| formula | space group | method | result | experiment |
|---|---|---|---|---|
| AgCd2GaO4 | I-42m | hybrid DFT (HSE06) | computed energy band gap 1.12 eV | - |
| CaCd2P2 | P-3m1 | DFT-PBE | calculated density 4.77 g cm⁻³; decomposition energy ΔE_d (compound minus competing phases) -80 meV atom⁻¹; E_coh per atom 2.67 eV/atom | density 4.87 g/cm³ (CaAl2Si2 type, X-ray density, X-ray diffraction) |
| copper manganese antimonide | F-43m | r2SCAN+rVV10 | magnetization M 0.00 Bohr magnetons per atom | - |
| Li4Fe3MoO8 | R-3m | r2SCAN+U | decomposition energy ΔE_d (compound minus competing phases) 20 meV atom⁻¹ | - |
| CdKSSbTe2 | Cmc2_1 | DFT (r2SCAN) | atomic volume 32.3 Å³ per atom | - |
| lithium metasilicate | Cc | hybrid DFT (HSE06) | computed minimum direct energy gap 7.27 eV | - |
| Cl4H2Zn3 | Fdd2 | hybrid DFT (HSE06) | computed energy band gap 5.93 eV | - |
| BMgRh6Ti | F-43m | DFT (r2SCAN) | calculated density 9.58 g cm⁻³; decomposition energy ΔE_d (compound minus competing phases) 14 meV atom⁻¹; E_coh per atom 5.58 eV/atom; DOS at E_F 0.56 per eV per atom | - |
| Nd3(OH)9·4H2O | Pm | r2SCAN+rVV10 | calculated density 3.70 g cm⁻³; decomposition energy ΔE_d (compound minus competing phases) 49 meV atom⁻¹ | - |
| EuMgSi | Pnma | DFT-PBE | maximum local magnetic moment 6.76 Bohr magnetons; saturation magnetization 1.15 T; magnitude of the spin polarization at the Fermi level 99 %; energy advantage of parallel spin alignment over the best alternative arrangement 24 meV per magnetic atom | ordered moment 6.74 μB (for Eu, 5.5 K, neutron powder diffraction), saturation moment per atom 2.3 μB (powder, 3 K, vibrating sample magnetometry) |
| murdochite-type Cu6O8Pb | - | DFT (r2SCAN) | maximum local magnetic moment 0.55 Bohr magnetons; saturation magnetization 0.00 T; energy advantage of parallel spin alignment over the best alternative arrangement -83 meV per magnetic atom | - |
| CrInSe3 | R3m | r2SCAN+rVV10 fit to orders | magnon band width W_mag (fit to spin configurations) 106 meV; paramagnetic Curie temperature θ_p by total-energy mapping of magnetic orders 419 K; spin stiffness D (fit to magnetic orderings) 61 meV Å² | - |